Computed values

When Li4Na2HgPb [P4/mmm] (-0.8% biaxial strain in the (001) plane) is calculated with PBEsol, the average DOS within approximately ±0.2 eV of the Fermi level is 0.430 states/eV per atom, the total energy per atom referenced to zero strain is 0.416 meV/atom and the mean biaxial stress (tension positive) is -0.315 GPa. When PbGe [R3m, #160] is calculated with PBEsol, the density is 7.365 g/cm³, the average nearest-neighbor distance ⟨dNN⟩ is 2.650 angstrom, the cell length a is 4.430 angstrom, the c is 55.69 angstrom and the Pb-site bond length averaged over the 4 nearest neighbours is 2.819 angstrom. When monoclinic Gd2O3 [C2/m] (-2.4% biaxial strain in the (001) plane) is calculated with PBEsol, the cell length a is 13.66 angstrom, the lattice constant b is 3.458 angstrom, the c is 8.805 angstrom, the density is 8.786 g/cm³, the average nearest-neighbor distance ⟨dNN⟩ is 2.243 angstrom and the smallest first-neighbour distance of gadolinium is 2.186 angstrom. In experiments on Gd2O3 (monoclinic, C2/m), a = 14.07, b = 3.57, c = 8.75 Å (powder XRD, on the paper's own axes). In experiments on unstrained Gd2O3 (monoclinic, C2/m), the density is 8220 kg/m³. We ran GW (G0W0 from PBEsol) on Si₅Ge₃ [P4̄3m, #215] (under uniaxial strain of -1.5% in the [110] direction) and found that its calculated energy gap is 0.72 eV. When CuPt-ordered InGaSb₂ is calculated with LDA (remark: without LO-TO splitting), the highest optical phonon frequency at Γ is 213 cm⁻¹. We ran LAK on CrTiCN [Cm, #8] (uniaxially strained by +3.6% along [010], zero transverse strain) and found that its net spin moment is 0.00 μ_B/atom. We ran mBJ on SnO₂ [P3₂21, #154] (remark: doubtful) and found that its reciprocal of the direction-averaged inverse hole effective mass is 3.679 m_e. When CoAl₃ [P6̄m2, #187] is calculated with revPBE, the net spin moment is 0.10 μ_B/atom.